GaAl3P3Bi [#160] by MACE-MPA-0 (machine-learned potential) → stiffness matrix element C44 27.69 GPa, Poisson's ratio from the Hill-averaged bulk and shear moduli 0.317, longitudinal sound speed in the polycrystalline material 5.385 km s⁻¹, polycrystalline transverse sound velocity 2.788 km s⁻¹, elastic-constant Debye temperature TD 325.1 K
iron nitride Fe3N [#187] by MACE-MPA-0 (machine-learned potential) → stiffness matrix element C44 31.77 GPa, Poisson's ratio from the Hill-averaged bulk and shear moduli 0.341, longitudinal sound speed in the polycrystalline material 5.137 km s⁻¹, polycrystalline transverse sound velocity 2.524 km s⁻¹, elastic-constant Debye temperature TD 394.9 K [experiment: Fe3N (ε, P6322): Poisson's ratio = 0.32]
cesium mercury thallium chloride CsHgTlCl6 [#149] by PET-MAD-S 1.6 (machine-learned potential) → stiffness matrix element C44 6.29 GPa, Poisson's ratio from the Hill-averaged bulk and shear moduli 0.370, longitudinal sound speed in the polycrystalline material 2.319 km s⁻¹, polycrystalline transverse sound velocity 1.052 km s⁻¹, elastic-constant Debye temperature TD 107.5 K
NbCoGa intermetallic [#189] by SevenNet-0 (machine-learned potential) (remark: doubtful: it relaxed to a cell whose proportions differ from the given one's by over 8%) → stiffness matrix element C44 65.35 GPa, Poisson's ratio from the Hill-averaged bulk and shear moduli 0.381, longitudinal sound speed in the polycrystalline material 5.184 km s⁻¹, polycrystalline transverse sound velocity 2.277 km s⁻¹, elastic-constant Debye temperature TD 316.1 K
MnFeCo4Ga2 [P4/mmm] by PBEsol → stiffness matrix element C44 154.9 GPa, Poisson's ratio from the Hill-averaged bulk and shear moduli 0.310, longitudinal sound speed in the polycrystalline material 6.190 km s⁻¹, polycrystalline transverse sound velocity 3.248 km s⁻¹, elastic-constant Debye temperature TD 483.7 K
cobalt iron silicide Co2FeSi [#225] by HSE06 → stiffness matrix element C44 157.8 GPa, maximum local spin moment 3.312 μB, Poisson's ratio from the Hill-averaged bulk and shear moduli 0.256, longitudinal sound speed in the polycrystalline material 7.163 km s⁻¹, polycrystalline transverse sound velocity 4.103 km s⁻¹, elastic-constant Debye temperature TD 609.0 K [experiment: ordered moment = 2.6 μB (L2_1 full Heusler, for Fe, 300 K, XMCD at L2)]
TaNbO5 [P4/nmm] by MACE-MPA-0 (machine-learned potential) → stiffness matrix element C44 35.91 GPa, Poisson's ratio from the Hill-averaged bulk and shear moduli 0.321, longitudinal sound speed in the polycrystalline material 5.043 km s⁻¹, polycrystalline transverse sound velocity 2.588 km s⁻¹, elastic-constant Debye temperature TD 352.5 K
hafnium zirconium tantalum nitride Hf3Zr2TaN6 [#156] by PET-OMAD-S (machine-learned potential) → stiffness matrix element C44 136.3 GPa, Poisson's ratio from the Hill-averaged bulk and shear moduli 0.256, longitudinal sound speed in the polycrystalline material 6.098 km s⁻¹, polycrystalline transverse sound velocity 3.494 km s⁻¹, elastic-constant Debye temperature TD 515.0 K
tungsten molybdenum nitride W5MoN6 [#156] by MACE-MPA-0 (machine-learned potential) → stiffness matrix element C44 46.57 GPa, Poisson's ratio from the Hill-averaged bulk and shear moduli 0.364, longitudinal sound speed in the polycrystalline material 4.546 km s⁻¹, polycrystalline transverse sound velocity 2.101 km s⁻¹, elastic-constant Debye temperature TD 309.1 K
RbIrSbO6 [P312] by MACE-MPA-0 (machine-learned potential) → stiffness matrix element C44 6.98 GPa, Poisson's ratio from the Hill-averaged bulk and shear moduli 0.339, longitudinal sound speed in the polycrystalline material 3.322 km s⁻¹, polycrystalline transverse sound velocity 1.641 km s⁻¹, elastic-constant Debye temperature TD 208.4 K
Cu3Au-type InSc3 by r2SCAN → stiffness matrix element C44 43.22 GPa, Poisson's ratio from the Hill-averaged bulk and shear moduli 0.279, longitudinal sound speed in the polycrystalline material 4.921 km s⁻¹, polycrystalline transverse sound velocity 2.725 km s⁻¹, elastic-constant Debye temperature TD 317.1 K [experiment: InSc3 (P63/mmc): Debye temperature = 343 K (from elastic constants, sound velocity)]
LiVRhTl intermetallic [#216] by r2SCAN → stiffness matrix element C44 43.81 GPa, Poisson's ratio from the Hill-averaged bulk and shear moduli 0.386, longitudinal sound speed in the polycrystalline material 4.284 km s⁻¹, polycrystalline transverse sound velocity 1.844 km s⁻¹, elastic-constant Debye temperature TD 250.3 K